First-principles data

DFT-HSE06 predicts that rhombohedral Ga2AlB2As5 in R3m has a calculated largest Eg near the Fermi energy of 0.921 eV and a calculated HOMO-LUMO gap of 0.921 eV.
DD-r2SCANH gives monoclinic Mg2Cd3Zn3O8 in Pm a calculated largest Eg near the Fermi energy of 2.857 eV and a calculated HOMO-LUMO gap of 2.857 eV.
DFT-HSE06 gives Se substituting for S in Cu3NbS2Te2 in Cmm2 (1 in 8) a calculated largest Eg near the Fermi energy of 1.762 eV and a calculated HOMO-LUMO gap of 1.762 eV.
DFT-HSE06 predicts that a neutral nitrogen vacancy (VN) (site 1 of 3) in monoclinic GaAlNP in Cm (36-atom host supercell) has a calculated largest Eg near the Fermi energy of 0.701 eV and a calculated HOMO-LUMO gap of 0.000 eV.
DFT-HSE06 predicts that a phosphorus substitutional on tellurium (PTe) in orthorhombic InBiTe in Pnma (1 out of 8) has a calculated largest Eg near the Fermi energy of 0.819 eV and a calculated HOMO-LUMO gap of 0.000 eV.
PBEsol+D3(BJ) predicts that Al substituting for Si in Ba2SiSe4 in Ama2 (1 in 4) has a calculated largest Eg near the Fermi energy of 2.523 eV and a calculated HOMO-LUMO gap of 0.000 eV.
evGW@r2SCAN gives neutral antisite sodium on the arsenic sublattice (NaAs) (next to 4 Li and 2 Na) in monoclinic Cs2NaLi3As2 in Pm (32-atom host supercell) (remark: doubtful) a calculated largest Eg near the Fermi energy of 0.764 eV and a calculated HOMO-LUMO gap of 0.764 eV.
r2SCAN0 predicts that a gallium substitutional on boron (GaB) in chalcopyrite CuBS2 (1 out of 10) has a calculated largest Eg near the Fermi energy of 3.733 eV and a calculated HOMO-LUMO gap of 3.733 eV. When CuBS2 (I-42d) is measured, the optical gap is 3.61 eV (at an unstated temperature, by diffuse reflectance, on a powder).
DD-r2SCANH gives stannite Cu2ZnSiTe4 in I-42m a calculated largest Eg near the Fermi energy of 0.970 eV and a calculated HOMO-LUMO gap of 0.970 eV. In experiments on it, the band gap is 1.47 eV (stannite, 300 K, direct).
DD-r2SCANH predicts that a neutral zinc vacancy (VZn) (site 2 of 3) in trigonal Mg3Cd2Zn3O8 in P3m1 (48-atom host supercell) has a calculated largest Eg near the Fermi energy of 0.899 eV, a calculated HOMO-LUMO gap of 0.283 eV and a maximum atom-resolved spin moment of 0.575 μ_B.
DFT-PBEsol predicts that a rhodium substitutional on cadmium (RhCd) in CdGeP2 chalcopyrite (1 out of 8) has a calculated largest Eg near the Fermi energy of 0.213 eV and a calculated HOMO-LUMO gap of 0.000 eV. As measured, CdGeP2 (chalcopyrite, I-42d) has a band gap of 1.72 eV (300 K, direct, undoped).
DFT-HSE06 gives a copper substitutional on gold (CuAu) (4-fold site) in tetragonal KAuH3 in I4/mmm (1 out of 8) a calculated largest Eg near the Fermi energy of 1.159 eV and a calculated HOMO-LUMO gap of 1.159 eV.
PBE0-1/3 gives WZ InAs a calculated largest Eg near the Fermi energy of 1.540 eV and a calculated HOMO-LUMO gap of 1.540 eV. In experiments on InAs (wurtzite, P63mc), the band gap is 0.44 eV (nanostructure, 300 K, polarized photocurrent spectroscopy).
DSH predicts that monoclinic Re3Cl8F in C2/m (middle dopant pair) (remark: doubtful: the cell may not be fully relaxed) has a calculated largest Eg near the Fermi energy of 2.015 eV and a calculated HOMO-LUMO gap of 2.015 eV.
WC gives a copper substitutional on magnesium (CuMg) (site 1 of 2) in monoclinic Mg2SnGeN4 in Pc (x_Cu = 25%) a calculated largest Eg near the Fermi energy of 0.749 eV and a calculated HOMO-LUMO gap of 0.000 eV.
EV93 predicts that monoclinic AlNbO4 has a calculated largest Eg near the Fermi energy of 3.826 eV and a calculated HOMO-LUMO gap of 3.826 eV.